DFT results

Q: What does r2SCAN meta-GGA give for ordered Sn0.3Ge0.7 in #160?
A: The calculated electronic band gap is 0.0 eV.

Q: What does PET-OMat-S (machine-learned potential) give for antiperovskite Mn4N in #221 (+1.5% uniaxial deformation along [001], cell otherwise fixed)?
A: The minimum optical phonon frequency ω_min at the Γ point (imaginary modes negative) is 68.01 cm⁻¹.

Task: estimate the r2SCAN meta-GGA result for ordered Sc0.75Al0.25N in #65.
Answer: volume per atom 11 Å3/atom

Task: estimate the HSE06 hybrid DFT result for quartz-type GeO2 ((0001) biaxial strain, ε∥ = +3%, ε⊥ = 0).
Answer: calculated electronic band gap 5.3 eV
As measured, unstrained GeO2 (hexagonal, quartz type, P3121) has a band gap of 6.6 eV.

Q: What does DFT-LDA give for MoO3-II in P21/m?
A: The minimum optical phonon frequency ω_min at the Γ point (imaginary modes negative) is 101.1 cm⁻¹.

Q: What does GFN1-xTB (tight binding) give for Ga4PAs2Sb in R3m?
A: The c44 is 23.12 GPa, the Poisson's ratio νH in the Hill approximation is 0.324, the Vickers hardness (empirical model) is 3.560 GPa, the polycrystalline P-wave velocity is 4.312 km/s, the polycrystalline transverse sound velocity is 2.202 km/s and the Debye temperature ΘD from the average sound velocity is 251.8 K.

Q: What does r2SCAN meta-GGA give for CaBiS2Br in #12 (biaxial ε∥ = +3%, (010) plane)?
A: The minimum optical phonon frequency ω_min at the Γ point (imaginary modes negative) is 31.94 cm⁻¹, the ε∞ (isotropic average) is 5.310 and the zero-frequency electronic refractive index (directional average) is 2.304.

Task: estimate the SOGGA result for Cd3Ag in Cmmm.
Answer: minimum optical phonon frequency ω_min at the Γ point (imaginary modes negative) 59.88 cm⁻¹

Task: estimate the r²SCAN+rVV10 result for the magnesium silicide Mg2Si in #225 (+1.2% axial strain in the [001] direction).
Answer: volume per atom 21 Å3/atom
When unstrained Mg2Si (Fm-3m) is measured, the volume is 21.34 Å³/atom (diffraction).

Q: What does HSE06 hybrid DFT give for intermetallic CoPdNi4 in #156 (+2.4% uniaxial deformation along [11-20], cell otherwise fixed) (remark: doubtful: the cell isn't fully relaxed)?
A: The N(E) within ~0.2 eV of EF is 0.347 states/eV per atom, the degree of spin polarisation around EF is -32.58 %, the maximum site-projected spin moment is 2.156 μ_B, the ΔE vs. the undeformed cell is -1.132 meV atom⁻¹ and the stress along the uniaxial loading direction (positive for tension) is 6.260 GPa.

Q: What does SCAN give for NaInGeO4 in I-4?
A: The calculated direct band gap is 3.085 eV.

Q: What does SCAN+rVV10 give for In2B2NSb3 in #156?
A: The calculated electronic band gap is 0.0 eV.

Q: What does WC give for intermetallic IrRhPt10 in #139?
A: The N(E) within ~0.4 eV of EF is 1.490 states/eV per atom.

Task: estimate the HSE06 hybrid DFT result for intermetallic Ta8Al in #139.
Answer: volume per atom 18 Å3/atom

Task: estimate the HSE06 hybrid DFT result for intermetallic Ca2Rh3Zn in #166.
Answer: volume per atom 18 Å3/atom

Q: What does HSE06 hybrid DFT give for intermetallic Ti3Rh in #63?
A: The E_f is -0.5 eV atom⁻¹.